crystal & symmetry & system & theory & bulk modulus [GPa] & experimental value \\
\hline
Cu3Au-type Cu3Pd & - & - & PBE & 146 & - \\
intermetallic AuCdSn2 & P-6m2 & - & SevenNet-l3i5 (machine-learned potential) & 51 & - \\
C & Fd-3m & - & rev-vdW-DF2 & 429 & bulk modulus 442 GPa (diamond, isothermal) \\
indium aluminum oxide (InAlO3) & R32 & - & r2SCAN & 213 & - \\
scandium gallium magnesium oxide (ScGaMgO4) & R3m & - & MACE-MPA-0 (machine-learned potential) & 153 & - \\
cadmium zinc selenide (Cd2ZnSe3) & P3m1 & - & PBEsol & 55 & - \\
copper chromium telluride (CuCrTe2) & P-4m2 & - & SevenNet-0 (machine-learned potential) & 46 & - \\
intermetallic Pd2BiSn & P-6m2 & - & PET-OMAD-S (machine-learned potential) & 104 & - \\
indium gallium phosphide (InGaP2) & P-4m2 & lattice fixed to that of InGaAs2 & r2SCAN & 45 & - \\
Heusler ZrCo2Sn & Fm-3m & - & MACE-MPA-0 (machine-learned potential) & 154 & - \\
sodium hexafluoroantimonate(V) & Fm-3m & - & PBE & 25 & - \\
boron monophosphide & P6_3/mmc & - & LDA & 74 & BP (F-43m): bulk modulus 172 GPa \\
GaTaC2 & P63mc & - & PBEsol & 163 & - \\
ScMgGe & P63/mmc & - & PET-OMAD-S (machine-learned potential) & 72 & - \\
rock-salt yttrium monosulphide & - & - & PBE & 95 & bulk modulus 96.95 GPa \\
CuPbSTe & R3m & - & LDA & 53 & - \\
wurtzite aluminium arsenide & - & - & PBE+D3(BJ) & 72 & AlAs (zincblende, F-43m): bulk modulus 74 GPa \\
AlAsIn2P2 & I-4m2 & - & PBE & 63 & - \\
simple cubic Ge & Pm-3m & - & PBE & 69 & Ge (Fd-3m): bulk modulus 77.2 GPa (isothermal) \\
Pb2SeTe & R-3m & on the lattice of Sn2SeTe & SevenNet-0 (machine-learned potential) & 56 & - \\
rock-salt ZrC & Fm-3m & - & MACE-MPA-0 (machine-learned potential) & 277 & bulk modulus 214.2 GPa (NaCl type (B1), 298 K, porous sample, density 6.118 g/cm3) \\
cubic boron nitride & - & - & LAK & 385 & bulk modulus 369 GPa (cubic) \\
tantalum tungsten nitride (Ta2WN3) & P-62m & - & PBE & 314 & - \\
cubic trisodium bismuthide & - & - & PBE & 19 & - \\